trigonal Li2ZrF6: theory against experiment

### Volume
| source | value | notes |
|---|---|---|
| LDA | 10.32 Å³/atom | calculated |
| r2SCAN+D3(BJ) | 10.79 Å³/atom | calculated |
| r2SCAN | 10.95 Å³/atom | calculated |
| PBEsol | 11.06 Å³/atom | calculated |
| PBE0 | 11.16 Å³/atom | calculated |
| optB88-vdW | 11.15 Å³/atom | calculated |
| BLYP | 11.77 Å³/atom | calculated |
| RPBE | 12.34 Å³/atom | calculated |
| PET-MAD-S 1.6 (machine-learned potential) | 10.96 Å³/atom | calculated |
| r2SCAN+D3(BJ)-ATM | 10.84 Å³/atom | calculated |
| HSE06 | 11.17 Å³/atom | calculated |
| SevenNet-0 (machine-learned potential) | 11.72 Å³/atom | calculated |
| MS0 | 10.87 Å³/atom | calculated |
| PBE | 11.57 Å³/atom | calculated |
| experiment | 11.09 Å³/atom | diffraction |

### Lattice constant c
| source | value | notes |
|---|---|---|
| PBEsol | 4.637 Å | calculated |
| vdW-DF2 | 4.726 Å | calculated |
| PBE | 4.698 Å | calculated |
| optB86b-vdW | 4.662 Å | calculated |
| PBE+D3 | 4.665 Å | calculated |
| HSE06 | 4.66 Å | calculated |
| vdW-DF-cx | 4.667 Å | calculated |
| PBE0 | 4.659 Å | calculated |
| vdW-DF3-opt2 | 4.653 Å | calculated |
| r2SCAN+D4 | 4.633 Å | calculated |
| LAK | 4.65 Å | calculated |
| r2SCAN | 4.641 Å | calculated |
| LDA | 4.56 Å | calculated |
| BLYP | 4.73 Å | calculated |
| experiment | 4.658 Å | hexagonal |
| experiment | 4.66 Å | - |

### Lattice constant a
| source | value | notes |
|---|---|---|
| B3LYP | 5.011 Å | calculated |
| LDA | 4.851 Å | calculated |
| PBE | 5.045 Å | calculated |
| SCAN | 4.93 Å | calculated |
| PBEsol | 4.967 Å | calculated |
| optB86b-vdW | 4.987 Å | calculated |
| HSE06 | 4.988 Å | calculated |
| r2SCAN | 4.951 Å | calculated |
| LAK | 4.938 Å | calculated |
| rVV10 | 4.987 Å | calculated |
| r2SCAN+D3 | 4.924 Å | calculated |
| PBE0 | 4.989 Å | calculated |
| revPBE+D3 | 5.031 Å | calculated |
| r2SCAN+D4 | 4.938 Å | calculated |
| experiment | 4.973 Å | hexagonal |